Simulation summary

With r2SCAN meta-GGA, we obtain for TaPd (P4/nmm) (remark: without LO-TO splitting) a highest Γ-point phonon frequency of 197 1/cm.

Calculations on Pt3Pd (I4/mmm) ((001) in-plane biaxial strain of +3%, no out-of-plane cell relaxation) with PET-OMAD-S (machine-learned potential) (remark: without LO-TO splitting) yield a highest Γ-point phonon frequency of 183 1/cm.

With r2SCAN meta-GGA, we obtain for PtS (P4_2/mmc) (remark: without LO-TO splitting) a highest Γ-point phonon frequency of 473 1/cm.

With PET-OMat-S (machine-learned potential), we obtain for MgZn3Zr4Rh4 (I4mm) (uniaxial ε_[001] = -2.4%, ε⊥ = 0) (remark: without LO-TO splitting) a highest Γ-point phonon frequency of 307 1/cm.

With PET-OMAD-S (machine-learned potential), we obtain for KGaSe2 (C2/c) (remark: without LO-TO splitting) a highest Γ-point phonon frequency of 275 1/cm.

Calculations on FePtAgNi5 (P4/mmm) with r2SCAN meta-GGA (remark: without LO-TO splitting) yield a highest Γ-point phonon frequency of 280 1/cm.

Calculations on LaAlGe (I4_1md) with PET-OMAD-S (machine-learned potential) (remark: without LO-TO splitting) yield a highest Γ-point phonon frequency of 344 1/cm. In experiments on it, the highest zone-centre phonon is 353 cm⁻¹ (body-centred tetragonal, single crystal, 300 K, polarised Raman).

With DFT (PBEsol), we obtain for HgBe4S5 (I-4m2) (remark: without LO-TO splitting) a highest Γ-point phonon frequency of 634 1/cm.

With DFT (PBEsol), we obtain for TaW2NbP4 (P-6m2) (remark: without LO-TO splitting) a highest Γ-point phonon frequency of 442 1/cm.

With SevenNet-0 (machine-learned potential), we obtain for HfGeSe4 (I4_1/a) (remark: without LO-TO splitting) a highest Γ-point phonon frequency of 207 1/cm.

With r2SCAN meta-GGA, we obtain for Ta4Cr3 (P6/mmm) (+3.6% uniaxial strain along [0001], other dimensions held) (remark: without LO-TO splitting) a highest Γ-point phonon frequency of 294 1/cm.

Calculations on Al2SiS (I-42d) with PET-MAD-S 1.6 (machine-learned potential) (remark: without LO-TO splitting) yield a highest Γ-point phonon frequency of 481 1/cm.

Calculations on ZrPd2Au (I4/mmm) (10 GPa) with r2SCAN meta-GGA (remark: without LO-TO splitting) yield a highest Γ-point phonon frequency of 197 1/cm.

Calculations on MgZnK2F6 (Fm-3m) with r2SCAN meta-GGA (remark: without LO-TO splitting) yield a highest Γ-point phonon frequency of 526 1/cm.

Calculations on LiCa4Ga3N6 (Im-3m) with r2SCAN meta-GGA (remark: without LO-TO splitting) yield a highest Γ-point phonon frequency of 961 1/cm.

With HISS, we obtain for ZrNi2Si2 (I4/mmm) (ε_biax = +2.4% in the (001) plane) (remark: without LO-TO splitting) a highest Γ-point phonon frequency of 481 1/cm.